First-principles data

[SevenNet-l3i5+D3(BJ) (machine-learned potential)] trigonal Cd₂ZnTe₃ (P3m1): V/N = 33 Å^3/atom
[PET-MAD-S 1.6 (machine-learned potential)] rhombohedral MgCdSe₂ (R3m): V/N = 28 Å^3/atom
[DFT-PBE] orthorhombic Cs₂PbGeI₆ (Pmc2₁): V/N = 47 Å^3/atom
[PET-OMat-S+D3(BJ) (machine-learned potential)] monoclinic ZnPS₃ (C2/m): V/N = 19 Å^3/atom
[DFT-PBEsol] Ga4Al2AsP5 (P1): V/N = 21 Å^3/atom
[DFT-PBEsol] Zn3MoN4 (Pmn21): V/N = 12 Å^3/atom [experiment: volume = 12.33 Å³/atom (295 K, diffraction)]
[DFT (LDA)] rhombohedral GaAlSb₂ (R3m): V/N = 28 Å^3/atom
[EAM (force field)] TaW2Mo3 (Cmm2): V/N = 16 Å^3/atom